First-principles data

- Ni3Si (Pm-3m): AM05 volume per atom 10.3 Å³/atom
- B11 ZrAg: PBE+D3 volume per atom 19.5 Å³/atom; vs lab value: volume 19.85 Å³/atom (diffraction)
- trigonal caesium nitrate: GGA-PBEsol volume per atom 17.3 Å³/atom; vs lab value: volume 18.00 Å³/atom (diffraction)
- PbBiO2Cl (Cmcm): HSE06 hybrid DFT volume per atom 19.9 Å³/atom; vs lab value: volume 19.49 Å³/atom (diffraction)
- rocksalt caesium hydride: r2SCAN meta-GGA volume per atom 32.8 Å³/atom; vs lab value: volume 32.40 Å³/atom (diffraction)
- L12 PdCu3: r2SCANh volume per atom 12.4 Å³/atom; vs lab value: volume 12.56 Å³/atom (diffraction)
- half-Heusler DyNiSb: rev-vdW-DF2 volume per atom 20.9 Å³/atom; vs lab value: volume 20.92 Å³/atom (diffraction)
- α-antimony dioxide: RPBE volume per atom 14.1 Å³/atom; vs lab value: volume 12.90 Å³/atom (diffraction)